| compound | space group | system | theory | remark | top optical phonon [cm-1] | expt. |
|---|---|---|---|---|---|---|
| rutile SnO2 | P42/mnm | -0.8% uniaxial strain along [001] | rigid-ion Morse (force field) | without LO-TO splitting | 859 | unstrained SnO2 (rutile, P42/mnm): highest zone-centre phonon 779.2 cm⁻¹ (powder, Raman) |
| hexagonal La1 Ru3 Si2 | #191 | under uniaxial strain of +3% in the [0001] direction | PBE | without LO-TO splitting | 384 | - |
| rhombohedral cadmium(II) chloride | #166 | under uniaxial strain of +2% in the [11-20] direction | PBE+D3(BJ) | without LO-TO splitting | 222 | - |
| tetragonal ordered In0.8Ga0.2Bi | #119 | - | PBE | without LO-TO splitting | 162 | - |
| cubic ordered W0.5Mo0.5O3 | #225 | - | PET-OMAD-S (machine-learned potential) | without LO-TO splitting | 1001 | - |
| tetragonal iron disilicide | - | uniaxially strained by +1.5% along [100], zero transverse strain | PBE | doubtful: differences from other cells or methods may come from unequal k-meshes, smearings or other settings; without LO-TO splitting | 533 | - |
| orthorhombic Ca1 H4 Pb1 | #31 | - | SevenNet-l3i5 (machine-learned potential) | without LO-TO splitting | 1116 | - |
| tetragonal Pb2 Zn1 | #140 | - | PET-OMAD-S (machine-learned potential) | without LO-TO splitting | 129 | - |